Simulation summary

At the hybrid DFT (HSE06) level, tetragonal RuNi₃Al₄ [P4/mmm] shows a ΔHf of -0.8 eV per atom.

At the r2SCAN+rVV10 level, monoclinic FeTe₃ [P2₁/m] shows a calculated bandgap energy of 0.0 eV.

At the r2SCAN+SOC level, tetragonal Hf₄ZrAg₅ [P4/mmm] shows a volume per atom of 19 Å³ per atom.

At the vdW-DF2 level, rhombohedral PAt₃ [R3̄] (remark: doubtful: it relaxed to a cell whose proportions differ from the given one's by over 8%; without LO-TO splitting) shows a highest Γ-point phonon frequency of 235 1/cm.

At the DFT-PBEsol level, orthorhombic NbSn₂ [Fddd] (biaxially strained by +0.8% in the (001) plane) shows a volume per atom of 22 Å³ per atom. In experiments on unstrained NbSn2 (Fddd), the volume is 22.12 Å³/atom (diffraction).

At the hybrid DFT (HSE06) level, monoclinic Mg₄HgPbSe₄Te₂ [Cm] (biaxially strained by +1.5% in the (010) plane) shows a calculated bandgap energy of 1.7 eV.

According to rVV10, orthorhombic Cd₂Sn₂Se₃Te [Amm2] (in the Pb₂Sn₂Se₃Te lattice) has a density of states N(E) averaged over approximately EF ± 0.2 eV of 0.194 states/eV per atom.

According to rVV10, triclinic C₆H₈Tl₂O₄ [P1̄] (remark: without LO-TO splitting) has a highest Γ-point phonon frequency of 3178 1/cm.

According to DFT (r2SCAN), Al2Ge2O7 [C2/c] has a length of lattice vector a of 7.161 Å, a b-axis length of 7.741 Å, a cell length c of 9.724 Å, a crystallographic density Dx of 4.093 g/cm³, a mean nearest-neighbour (NN) spacing of 1.741 Å and a lattice angle β of the conventional cell of 110.4 deg. In the lab, it shows a = 7.132, b = 7.741, c = 9.702 Å (diffraction structure refinement, on the paper's own axes).

At the MACE-MPA-0 (machine-learned potential) level, orthorhombic Ga₃BP₄ [Amm2] (remark: without LO-TO splitting) shows a highest Γ-point phonon frequency of 493 1/cm.

According to PET-MAD-S 1.6 (machine-learned potential), cubic TiIrRhCd [F4̄3m] has a volume per atom of 15 Å³ per atom.

At the PET-OMat-S (machine-learned potential) level, cubic Na₃CaYS₄ [P4̄3m] shows a volume per atom of 28 Å³ per atom.

At the revTPSS level, monoclinic BeAs₂ [C2/c] shows a hole effective mass (harmonic mean over directions) of 0.176 m0.

According to vdW-DF2, rhombohedral Ca₂Ni₃As [R3̄m] has a ΔHf of -0.4 eV per atom.

According to MACE-MPA-0 (machine-learned potential), trigonal Ti₃Cr₃CN₅ [P3m1] has a lowest zone-centre optic mode frequency (negative when imaginary) of -37.84 1/cm.

At the MS-PBEl level, tetragonal U₂Pd₂Sn [P4/mbm] (remark: doubtful: it includes the strain energy of another functional's geometry) shows a ΔHf of -0.1 eV per atom.

At the DFT-PBEsol level, rhombohedral Fe₆SnSi [R3̄m] shows a ΔHf of -0.2 eV per atom.

At the hybrid DFT (HSE06) level, trigonal Ba₂CdBr₆ [P3̄1m] shows a calculated bandgap energy of 4.3 eV.

According to SCAN, Ti6Ge2Pt [P-62m] (on the lattice of Ti6Ge2Si) has a calculated bandgap energy of 0.0 eV.

According to DFT (r2SCAN), rhombohedral PtAg [R3̄m] (biaxially strained by +0.5% in the (0001) plane) has a density of states N(E) averaged over approximately EF ± 0.2 eV of 0.639 states/eV per atom, an avg. Fermi velocity vF of 5.651 10⁵ m/s, a strain-induced change in total energy of 0.745 meV atom⁻¹ and an average in-plane stress (tensile positive) of 1.522 GPa.

According to vdW-DF2, tetragonal LaLuAl₂O₆ [P4/mmm] (12 GPa) has a volume per atom of 10 Å³ per atom.

At the DFT-PBEsol level, monoclinic La₅P₄Sb [C2/m] (biaxially strained by +1% in the (001) plane) shows a volume per atom of 28 Å³ per atom.

At the rev-vdW-DF2 level, tetragonal LiO₂F [P4₂/ncm] (remark: without LO-TO splitting) shows a highest Γ-point phonon frequency of 674 1/cm.

At the PET-OMat-S (machine-learned potential) level, tetragonal MoCo₄Al₅ [P4/mmm] (biaxially strained by +2.4% in the (001) plane) shows a volume per atom of 13 Å³ per atom.